orthorhombic HfPdGe (Pnma) by r2SCAN -> density 11.85 g/cm³, mean distance to the nearest neighbour 2.596 Å, lattice constant a 6.636 Å, lattice constant b 3.931 Å, lattice constant c 7.685 Å, mean distance from the Ge site to its 9 nearest neighbours 2.691 Å
monoclinic K2SrNi2S4 (C2/m) by PBEsol -> energy of formation -1.0 eV per atom
rhombohedral La2GaCoO6 (R-3), at the lattice parameters of La2InGaO6 by HSE06 -> mean distance to the nearest neighbour 2.120 Å, mean distance from the Co site to its 6 nearest neighbours 2.057 Å
TaRuP (F-43m) by PET-OMat-S (machine-learned potential) -> energy of formation -0.5 eV per atom
rhombohedral InAl4As4P (R3m) by PET-MAD-S 1.6+D3(BJ) (machine-learned potential) -> volume 23 Å³ per atom
tetragonal indium orthoarsenate (I4_1/amd) by SevenNet-0 (machine-learned potential) (remark: without LO-TO splitting) -> top optical phonon 844 cm⁻¹
tetragonal YHfZr2 (P4/mmm) by HSE06 -> calculated band gap 0.0 eV
tetragonal LaSi2NbO8 (I-4m2) by PET-OMat-S (machine-learned potential) -> volume 12 Å³ per atom
K2InH5 (P4/mmm) by N12 -> static permittivity 13
Sr2RuGa (R3m) by r2SCAN -> volume 33 Å³ per atom
SO3 (P21/c) by r2SCAN+rVV10 -> calculated smallest direct gap 6.214 eV
trigonal WMoS3Se (P3m1), ε_[0001] = +3.6%, uniaxial by rev-vdW-DF2 (remark: without LO-TO splitting) -> top optical phonon 453 cm⁻¹
Mg2GeSe4 (Fd-3m) by r2SCAN -> volume 23 Å³ per atom
rhombohedral mercuric silicofluoride (R-3) by r2SCAN -> lattice constant a 5.005 Å, lattice constant c 13.78 Å, density 5.709 g/cm³, mean distance to the nearest neighbour 1.772 Å
tetragonal SrCuO2, ε_[100] = +2.25%, uniaxial by PBEsol -> volume 13 Å³ per atom
trigonal ordered Mg0.125Zn0.875O (P3m1), +3% (0001) biaxial strain by PBEsol -> volume 12 Å³ per atom
WMoCo2 (Cmmm) by PBEsol -> lowest optical phonon at the zone centre (negative if imaginary) 70.42 cm⁻¹, electron-phonon coupling constant λ 0.268, electrons' mean free path at 300 K 11.57 nm
HfPt8 (I4/mmm) by r2SCAN -> lowest optical phonon at the zone centre (negative if imaginary) 89.35 cm⁻¹
orthorhombic ordered BaSe0.25Te0.75 (Cmmm), -1.6% (001) biaxial strain by r2SCAN (remark: without LO-TO splitting) -> top optical phonon 124 cm⁻¹
Pt8Ag (I4/mmm) by EAM (force field) -> lowest optical phonon at the zone centre (negative if imaginary) 81.62 cm⁻¹
rhombohedral SrSnSe2 (R-3m) by PBEsol (remark: doubtful) -> mean electronic relative permittivity 9.544, long-wavelength refractive index (mean over directions) 3.089
Fr2Ag3Cl5 (C2/m), on the lattice of Fr2Na3Cl5 by PET-MAD-S 1.6 (machine-learned potential) (remark: without LO-TO splitting) -> top optical phonon 174 cm⁻¹
tetragonal GeP (I4mm) by r2SCAN -> resistivity from phonons at 300 K (in the basal plane) 4.516 μΩ cm, resistivity from phonons at 300 K (along c) 36.43 μΩ cm, electron-phonon coupling constant λ 0.358, electrons' mean free path at 300 K 18.06 nm
tungstenite (tungsten(IV) sulfide) (P6_3/mmc), ε_[1-100] = +1%, uniaxial by GFN1-xTB (tight binding) (remark: doubtful: it relaxed to a cell whose proportions differ from the given one's by over 8%) -> calculated band gap 1.8 eV [measured: WS2 (layered van der Waals crystal, P63/mmc): band gap 1.4 eV (300 K, ionic liquid-gated ambipolar transistor transfer curves)]
trigonal WZrS2Se2 (P3m1), -0.8% (0001) biaxial strain by GFN1-xTB (tight binding) (remark: doubtful: it relaxed to a cell whose proportions differ from the given one's by over 8%) -> volume 20 Å³ per atom
rhombohedral WTi2TaC4 (R3m) by HSE06 (remark: doubtful: it includes the strain energy of another functional's geometry) -> energy of formation -0.7 eV per atom
tetragonal Ba2RuRhGe2 (P-4m2) by PET-OMat-S (machine-learned potential) (remark: without LO-TO splitting) -> top optical phonon 247 cm⁻¹
cubic ordered In0.25Al0.75As (P-43m), ε_[001] = +0.8%, uniaxial by PET-MAD-S 1.6 (machine-learned potential) -> mean lattice thermal conductivity at 300 K 27.79 W/(m K), lattice thermal conductivity across the c axis at 300 K 27.79 W/(m K), lattice thermal conductivity along the c axis at 300 K 27.78 W/(m K), mean lattice thermal conductivity at 300 K with a single isotope of each element 27.86 W/(m K)
tetragonal SrRhSi (P4/nmm), at the lattice parameters of SrCoSi by PBEsol (remark: without LO-TO splitting) -> top optical phonon 391 cm⁻¹
MgZn6Se6Te (R3m) by PBEsol -> elastic constant C33 110.7 GPa, elastic constant C44 19.01 GPa, Poisson's ratio (Hill average) 0.319, longitudinal speed of sound in a polycrystal 4.228 km/s, transverse speed of sound in a polycrystal 2.182 km/s, elastic Debye temperature 253.4 K
Mg2Hg2S3Se (P3m1) by HLE17 -> calculated smallest direct gap 1.055 eV
tetragonal NaMg2AlS4 (I-42m) by rSCAN -> calculated smallest direct gap 4.075 eV